| Crystal | Space group | Theory | V/N [Å^3/atom] | experiment |
|---|---|---|---|---|
| BaPd$_{4}$Zn$_{8}$ | I4/mmm | r²SCAN | 16.7 | - |
| Eu$_{2}$NbO$_{7}$Sc | Imma | r²SCAN | 13.0 | - |
| CePm$_{3}$Rb$_{4}$S$_{8}$ | R$\bar{3}$m | r²SCAN+rVV10 | 28.8 | - |
| HfPd4Zn2Ga | P4/mmm | r²SCAN | 15.1 | - |
| CsYP2Se7 | C2 | r²SCAN+rVV10 | 30.3 | - |
| MoSTe | R3m | r²SCAN+rVV10 | 21.4 | - |
| CrKRbS$_{3}$ | C2/c | r²SCAN+rVV10 | 26.3 | - |
| Cs2DyPu2S6 | C2/m | r²SCAN+rVV10 | 31.4 | - |
| B$_{6}$Rh$_{12}$Zn | Im$\bar{3}$ | r²SCAN | 11.4 | - |
| YMgPtCu | F-43m | r²SCAN | 18.4 | - |
| Al$_{2}$Pt$_{2}$Sr$_{3}$ | Pbcm | r²SCAN | 25.9 | - |
| C$_{7}$H$_{9}$NO$_{2}$ | P$\bar{1}$ | r²SCAN+rVV10 | 8.1 | volume 8.81 Å³/atom (294 K, diffraction) |